Calculated properties

- orthorhombic V₄CdO₁₀ in Amm2, +0.75% strain applied along the [001] axis: SevenNet-0 (machine-learned potential) volume per atom 16 Å3/atom
- Mg2RuH6 in Fm-3m, at 6 GPa: PET-OMat-S (machine-learned potential) volume per atom 8 Å3/atom
- TiAl3Cu12 in Fmm2, +1% uniaxial strain along [100]: EAM (force field) (remark: doubtful: it relaxed to a cell whose proportions differ from the given one's by over 8%) volume per atom 13 Å3/atom
- rhombohedral Ba₃Y₄O₉ in R3, +2% biaxial strain parallel to (101̄0): DFT-PBEsol volume per atom 17 Å3/atom
- hexagonal SiS₂ (silicon disulfide) in P6₃/mmc: DFT (LDA) volume per atom 17 Å3/atom; vs expt.: SiS2 (I-42d): volume 21.34 Å³/atom (diffraction)
- hexagonal Pd₂Si (palladium silicide) in P6₃/mmc, under 10 GPa: PET-OMAD-S (machine-learned potential) volume per atom 13 Å3/atom; vs expt.: Pd2Si (P-62m) at ambient pressure: volume 13.94 Å³/atom (diffraction)
- triclinic C₈H₆N₂O₂Te₄ in P1̄, under 4 GPa: rVV10 (remark: doubtful: the cell isn't fully relaxed) volume per atom 12 Å3/atom
- Sr3Bi2Se6 in R-3m, -1.2% uniaxial strain along [1-100]: rev-vdW-DF2 volume per atom 30 Å3/atom
- monoclinic AlNi₂Cu₅ in C2/m, under 20 GPa: EAM (force field) volume per atom 11 Å3/atom
- monoclinic HAlSeO₅ in C2/c: hybrid DFT (HSE06) volume per atom 11 Å3/atom
- tetragonal Nb₅Ge₃: DFT (r2SCAN) volume per atom 17 Å3/atom
- tetragonal Mn₂SnGe in I4mm, +1% biaxial strain parallel to (001): r²SCAN+SOC volume per atom 15 Å3/atom
- rhombohedral TiNb₂Ru₄Al in R3̄m, -1% biaxial strain parallel to (0001): DFT (r2SCAN) volume per atom 15 Å3/atom
- monoclinic Pd₈Sn₃Pb in Pm, -3% strain applied along the [100] axis: DFT-PBEsol volume per atom 17 Å3/atom
- orthorhombic AuLi₂ in Immm: DFT (r2SCAN) volume per atom 15 Å3/atom
- monoclinic Sn₆SSeTe₄ in Cm: PET-MAD-S 1.6 (machine-learned potential) volume per atom 31 Å3/atom